Computed values

Compound, Symmetry, Case, Theory, Computed electronic band gap [eV], experimental value
GaAl3O6, "R3, rhombohedral", +1.5% shear deformation between [11-20] and [1-100], DFT-PBEsol, 4.75, "GaAl3O6 (alloy, R-3c): band gap = 7.88 eV (film, XPS energy-loss onset)"
β-GaSe, P63/mmc, +0.8% biaxial strain in the (0001) plane, HSEsol, 1.43, unstrained GaSe (P63/mmc): band gap = 2.0 eV